pre-perovskite PbTiO3 (I4/m), -2.4% uniaxial strain along [001] by MACE-MPA-0 (machine-learned potential) => V/N 15.4 Å³/atom [lab value: unstrained PbTiO3 (I4/m): volume = 14.65 Å³/atom (293 K, diffraction)]
L12 TiPt3 (Pm-3m), -3% uniaxial strain along [110] by r²SCAN => V/N 14.9 Å³/atom [lab value: unstrained TiPt3 (Pm-3m): volume = 14.80 Å³/atom (diffraction)]
Pb3Si (Pmma) by MACE-MPA-0 (machine-learned potential) => V/N 36.1 Å³/atom
ZrPdSi (P63mc) by r²SCAN => V/N 17.1 Å³/atom
HfZr2S3Te3 (Cm), 3 GPa by rev-vdW-DF2 => V/N 24.3 Å³/atom
Y6WO12 (R-3), at 12 GPa by PBEsol => V/N 12.4 Å³/atom [lab value: Y6WO12 (R-3) at ambient pressure: volume = 13.48 Å³/atom (diffraction)]
PuPt (Cmcm) by PBEsol => V/N 21.7 Å³/atom
DyInSe2 (R-3m) by HSE06 => V/N 28.5 Å³/atom
ZnS (I4/m) by HSE06 => V/N 23.8 Å³/atom [lab value: ZnS (4-layer polytype, P63mc): volume = 19.81 Å³/atom (diffraction)]
VO2(R) by SevenNet-0 (machine-learned potential) => V/N 10.3 Å³/atom [lab value: volume = 9.77 Å³/atom (diffraction)]
CoAuSn (I4/mmm), 3 GPa by PBEsol => V/N 16.4 Å³/atom
LaCuO3 (R-3c), -1% biaxial strain in the (0001) plane by MACE-MPA-0 (machine-learned potential) => V/N 11.7 Å³/atom [lab value: unstrained LaCuO3 (R-3c): volume = 11.54 Å³/atom (diffraction)]